Computed values

chlorogermane (Cmc21), at a pressure of 2 GPa by MACE-MPA-0+D3(BJ) (machine-learned potential) => volume 14.8 Å³/atom
PtSCl2 (P-1), biaxially strained by -2.4% in the (100) plane by vdW-DF-C09 (remark: doubtful: it relaxed to a cell whose proportions differ from the given one's by over 8%) => volume 20.4 Å³/atom
C10H11NTe (P-1), at 4 GPa by r2SCAN+D4+SOC => volume 8.6 Å³/atom; vs measured: C10H11NTe (P-1) at ambient pressure: volume 11.24 Å³/atom (294 K, diffraction)
LaCdPb (P63mc) by AM05 => volume 28.2 Å³/atom
krypton (Im-3m) by PET-OMAD-S+D3(BJ) (machine-learned potential) => volume 91.0 Å³/atom
BaLi2O2 (I41/amd) by r²SCAN => volume 15.8 Å³/atom
Te3As4 (R-3m), biaxially strained by +1.2% in the (0001) plane by SCAN+rVV10 => volume 25.1 Å³/atom
CuAu-ordered In0.5Ga0.5Sb by LDA => volume 30.3 Å³/atom
Ga3B2As4Sb (Cm) by r²SCAN => volume 19.8 Å³/atom
Ta3CrW2C3 (P3m1) by GGA-PBEsol => volume 12.5 Å³/atom
titanium niobium arsenide TiNbAs (P4/nmm) by r²SCAN => volume 16.5 Å³/atom
TaCu2 (I4/mmm) by HSE06 => volume 14.0 Å³/atom
lanthanum oxide La4O3 (I4/mmm), biaxially strained by +0.5% in the (001) plane by r²SCAN => volume 19.9 Å³/atom
C8H26Al2N4 (P-1) by r2SCAN+D3(BJ) (remark: doubtful: the cell isn't fully relaxed) => volume 8.2 Å³/atom
InGa3N3Sb (Cm), biaxially strained by +1.2% in the (001) plane by SevenNet-l3i5 (machine-learned potential) => volume 19.3 Å³/atom
NaCuCdS2 (P3m1), at 3 GPa by r²SCAN => volume 19.0 Å³/atom